## Co2CuAl in P4/mmm
DFT-PBE results
density of electronic states g(E) within roughly 0.2 eV on either side of the Fermi level: 1.208 states/eV per atom
avg. Fermi velocity vF: 1.949 10⁵ m/s
degree of spin polarisation around EF: -73.06 %
largest atomic spin magnetic moment: 0.647 Bohr magnetons

## Al1 Ba2 Nb1 O6 in P4/mmm
r²SCAN+D3(BJ)-ATM results
C33: 248.1 GPa
C44: 130.9 GPa
VRH Poisson's ratio: 0.228
aggregate compressional wave velocity VP: 7.161 km s⁻¹
isotropic aggregate VS: 4.248 km s⁻¹
θD from the mean sound velocity: 599.0 K

## Au1 Cu1 Sb1 in Pmm2, -0.5% biaxial strain in the (001) plane
PET-OMAD-S (machine-learned potential) results
cell volume per atom: 18.1 Å³/atom

## Al1 B3 N4 in Imm2
LAK results
computed direct band gap: 3.442 eV

## Bi2 Se3 in Pnma, at 6 GPa
DFT (LDA) results
maximum first-shell bond length around bismuth: 3.135 Å
ΔV/V0: -9.472 %

## ThNi2 in P6/mmm
DFT (LDA) results
density of electronic states g(E) within roughly 0.2 eV on either side of the Fermi level: 1.065 states/eV per atom
avg. Fermi velocity vF: 3.015 10⁵ m/s

## Cr3 Mo3 N8 Nb2 in Pm
MACE-MPA-0 (machine-learned potential) results
remark: not the ground state; doubtful: it relaxed to a cell whose proportions differ from the given one's by over 8%
Hill shear modulus: 83.23 GPa
polycrystalline Young's modulus (Hill): 224.4 GPa
VRH Poisson's ratio: 0.348
aggregate compressional wave velocity VP: 6.782 km s⁻¹
isotropic aggregate VS: 3.274 km s⁻¹
θD from the mean sound velocity: 510.0 K

## Au2 Co1 Cu1 in C2/m, +2% biaxial strain in the (100) plane, other dimensions held
SevenNet-0 (machine-learned potential) results
strain energy: 11.47 meV/atom
mean biaxial stress (tension positive): 5.575 GPa

## fluorite-type CoSi2 in Fm-3m
GFN1-xTB (tight binding) results
remark: without LO-TO splitting
highest phonon wavenumber at q = 0 (without LO–TO splitting): 337 cm-1

## Cr1 Na1 Se2 in R-3m
DFT (LDA) results
largest atomic spin magnetic moment: 3.137 Bohr magnetons
lab value: ordered moment 2.36 μB (for Cr, powder neutron diffraction)

## Al3 N8 Sc3 Y2 in Cm
DFT (r2SCAN) results
conduction-band effective mass: 0.49 m0

## Ba3Zr2O7 in I4/mmm
DFT (r2SCAN) results
remark: doubtful: the result may have an error that comes from the set-up or the analysis
average distance from the Ba site to its first coordination shell: 2.926 Å

## Br1 Cl3 Li4 in Cmmm, -2% uniaxial strain along [100]
PET-OMAD-S (machine-learned potential) results
lowest Γ-point phonon frequency excluding acoustic modes (imaginary reported as negative): 92.82 cm-1

## Cl2 Nb1 S2 in C2/m, -2.4% uniaxial strain along [001]
HSE06@PBE results
computed direct band gap: 2.250 eV

## As1 Cl1 Ga2 in Pmn21, +3.38% shear strain between [001] and [010]
rev-vdW-DF2 results
computed band-gap energy: 0.00 eV

## Al2 C3 Zr5 in R-3m, +1% biaxial strain in the (0001) plane
DFT (LDA) results
density of electronic states g(E) within roughly 0.2 eV on either side of the Fermi level: 0.283 states/eV per atom

## Cr2 Hf3 Sn6 in Pmmn
DFT-PBE results
largest atomic spin magnetic moment: 2.590 Bohr magnetons

## Ge3 N8 Si1 Sn2 in C2, +2.4% biaxial strain in the (001) plane
DFT-PBE results
cell volume per atom: 12.9 Å³/atom

## Mg1 S5 Zn4 in I-4m2
MACE-MPA-0 (machine-learned potential) results
lowest Γ-point phonon frequency excluding acoustic modes (imaginary reported as negative): 61.37 cm-1

## O8 Si1 Sn3 in Immm, +0.75% biaxial strain in the (001) plane
revPBE results
computed direct band gap: 1.430 eV

## Co2 Pd1 in P-3m1
LDA (VWN) results
net magnetic moment μ: 1.25 μB per atom

## Cd1 Mg2 Tl1 in F-43m
PET-MAD-S 1.6 (machine-learned potential) results
ΔHf: 0.06 eV/atom

## Ge1 I4 Mg1, freestanding sheet
GLLB-SC results
computed direct band gap: 3.933 eV

## CsCl-type RuAl, -2.4% uniaxial strain along [110]
DFT-PBE results
cell volume per atom: 13.4 Å³/atom
lab value: unstrained RuAl (Pm-3m): volume 13.39 Å³/atom (diffraction)

## Mn3 O8 Ru1 in Pm, +0.8% uniaxial strain along [100]
DFT-PBE results
remark: not the ground state; doubtful
cell volume per atom: 10.7 Å³/atom

## Cu3 Ni3 Sn2 in Pm, -2% uniaxial strain along [100]
MACE-MPA-0 (machine-learned potential) results
cell volume per atom: 13.5 Å³/atom

## Br3 Cl3 Cs2 Pb2 in Pmmm
DFT-PBEsol results
cell volume per atom: 37.9 Å³/atom

## rock salt ScAs
DFT-PBE results
density of electronic states g(E) within roughly 0.2 eV on either side of the Fermi level: 0.136 states/eV per atom
Hill shear modulus: 54.22 GPa
polycrystalline Young's modulus (Hill): 134.4 GPa
C11: 192.3 GPa
C12: 32.62 GPa
C44: 41.65 GPa

## Br3 Cu1 P1 Rb4 in P-6m2, at 0.5 GPa
DFT-PBE results
lattice parameter a: 9.977 Å
lattice parameter c: 4.250 Å
ρ: 3.065 g/cm^3
mean NN distance: 3.105 Å
shortest bond length from Cu to its first coordination sphere: 2.125 Å
maximum first-shell bond length around copper: 2.125 Å

## Rb2Zn3GeAs4 in C222
PET-OMat-S (machine-learned potential) results
ΔHf: -0.32 eV/atom

## Ba2 F12 Ge1 Pb1 in C2/m
PW91 results
directionally averaged hole effective mass (harmonic mean): 3.545 m0

## Mn3RhN in Pm-3m
PBE+rVV10L results
cell volume per atom: 10.5 Å³/atom